Computed values

compound; symmetry; case; functional; calculated band gap [eV]; expt.
Mn3Si2O(PO4)6; R-3c; -; r²SCAN+U; 2.09; -
monoclinic Na3Zn2SbO6; C2/m; -; HSE; 3.99; -
rhombohedral ScSb3O6(PO4)2; R-3m; -; DD-RSH-CAM with spin-orbit coupling; 6.95; -
tetragonal Sr4Ti2GeO10; I4/mmm; -; HSE; 3.34; -
hexagonal ZnTa3S6; P6_3/mcm; -; GGA-PBEsol; 0.00; -
BiMg2TaO6; R3; -; an optimally tuned hybrid with spin-orbit coupling; 3.85; -
orthorhombic NaLiTe; Pnma; -; r²SCAN+rVV10; 3.11; -
tetragonal La2Y2O4TeF2; I4/mmm; -; G0W0 with spin-orbit coupling; 3.47; -
monoclinic Lu3Hf2N4; C2/m; -; r²SCAN; 0.00; -
rhombohedral TlSbO3; R3m; -; an optimally tuned hybrid with spin-orbit coupling; 2.50; -
tetragonal CdIn2Se4; P-42m; start: r²SCAN; GW (G₀W₀@r²SCAN); 2.09; band gap 1.55 eV (α, indirect, photoconductivity)
MgSiO3 orthopyroxene; -; -; r²SCAN; 5.69; band gap 8.8 eV (enstatite, 300 K, normal-incidence specular reflectance)
tetragonal TaVC2; I4_1/amd; -; r²SCAN; 0.00; -
rhombohedral KNbO2; R-3m; -; r²SCAN; 0.00; -
triclinic CuZn14Ga3Al6TaV7N32; P1; -; HSE; 2.05; -
monoclinic SrBi2O4; C2/m; -; r²SCAN+rVV10; 3.07; -
LiTlMg2Zn4S8; Pmn21; -; HSE; 2.65; -
monoclinic Zn4In3GaAs4Te4; Cm; -; HSE; 1.31; -
monoclinic ordered Mg0.8Zn0.2O; C2/m; -; HSE; 5.51; -
tetragonal BPS4; I-4; -; HSE; 3.41; BPS4 (alloy, Ibam): band gap 3.3 eV (UV-vis-NIR spectroscopy)
MoCoB; Pnma; -; r²SCAN+rVV10; 0.00; -
trigonal W2Ru3Os3; P-3m1; -; GGA-PBEsol; 0.00; -
trigonal Zn3BeTe4; P3m1; -; HSE06 with spin-orbit coupling; 2.25; -
Ti2InBi; P4/nmm; -; HSE; 0.00; -